Task: estimate the GGA-PBEsol result for the gallium phosphide GaP (biaxial ε∥ = +1.5%, (001) plane).
Answer: cell volume per atom 20.4 A^3/atom
Experiment gives unstrained GaP (F-43m) a volume of 20.24 Å³/atom (diffraction).

Q: What does GGA-PBEsol give for B1 CaSe (biaxial ε∥ = +2%, (001) plane)?
A: The cell volume per atom is 26.1 A^3/atom.

Task: estimate the LDA result for rock salt LiH.
Answer: calculated Eg (direct) 2.586 eV

Q: What does mBJ give for 3C-SiC (F-43m) (+2% axial strain in the [001] direction)?
A: The electron effective mass is 0.32 mₑ.
As measured, unstrained SiC (zincblende, F-43m) has an electron mass of 0.31 m_e.

Q: What does GGA-PBEsol give for cubic perovskite KTaO3 (at p = 10 GPa)?
A: The unit-cell edge length a is 3.932 angstrom, the volumetric mass density is 7.324 g/cm3, the mean nearest-neighbor separation is 2.129 angstrom, the d_min(Ta–first shell) is 1.966 angstrom, the maximum first-shell bond length around tantalum is 1.966 angstrom and the volume change is -4.343 %.
As measured, KTaO3 (Pm-3m) at ambient pressure has a = 3.989 Å (single crystal). As measured, KTaO3 (cubic perovskite, Pm-3m) at ambient pressure has a density of 7.012 g/cm³.

Task: estimate the GW (G₀W₀@PBE) result for trigonal beryllium zinc sulfide BeZnS2 (P3m1) (biaxial ε∥ = -3%, (0001) plane).
Answer: calculated electronic band gap 4.03 eV

Q: What does GGA-PBEsol give for cubic Sr-Cd compound SrCd (Pm-3m)?
A: The elastic stiffness constant C44 is 23.14 GPa, the directionally averaged bare plasma frequency is 4.848 eV, the orientationally averaged ρλ figure of merit is 14.94 10⁻¹⁶ Ω m², the Poisson's ratio (Voigt–Reuss–Hill average) is 0.240, the vL (polycrystal) is 3.137 km s⁻¹ and the polycrystalline shear wave velocity is 1.834 km s⁻¹.

Task: estimate the GGA-PBEsol result for B3 BeS (+1.5% axial strain in the [111] direction).
Answer: bulk modulus K 94 GPa
As measured, unstrained BeS (F-43m) has a bulk modulus of 105 GPa.

Q: What does GGA-PBEsol give for bcc Na (at p = 6 GPa)?
A: The cell volume per atom is 24.9 A^3/atom.
Experimentally, Na (Im-3m) at ambient pressure has a volume of 37.98 Å³/atom (78 K, diffraction).

Task: estimate the PET-OMAD-S (machine-learned potential) result for macedonite (PbTiO3) (at p = 20 GPa).
Answer: cell volume per atom 11.0 A^3/atom
Measurements on PbTiO3 (P4mm) at ambient pressure find a volume of 12.68 Å³/atom (298 K, diffraction).

Q: What does r²SCAN give for TiMo (Pm-3m)?
A: The density of electronic states g(E) within roughly 0.2 eV on either side of the Fermi level is 1.711 states/eV per atom and the avg. Fermi velocity vF is 4.345 10⁵ m/s.

Task: estimate the GGA-PBEsol result for trigonal TiSiC2 (P3m1) (+1.5% axial strain in the [11-20] direction).
Answer: Poisson's ratio (Voigt–Reuss–Hill average) 0.305, vL (polycrystal) 8.738 km s⁻¹, polycrystalline shear wave velocity 4.629 km s⁻¹ and θD from the mean sound velocity 682.2 K